[Stillinger-Weber (force field)] wurtzite CdS (P63mc), -1% uniaxial strain along [11-20]: V/N = 24.7 Å³/atom [experiment: unstrained CdS (P63mc): volume 25.12 Å³/atom (diffraction)]
[DFT-HSE06] WS2, sheet, +1% biaxial strain in its plane: ionization energy = 6.12 eV
[DFT-PBE] LaAlO3 (I4/mcm) (remark: doubtful: it includes the strain energy of another functional's geometry): heat of formation = -3.23 eV per atom [experiment: La2Al2O6 (R-3c): formation enthalpy -3588 kJ/mol (298 K)]
[AM05] ordered Cs0.5Rb0.5Cl (P4/mmm): conduction-band effective mass = 0.38 m0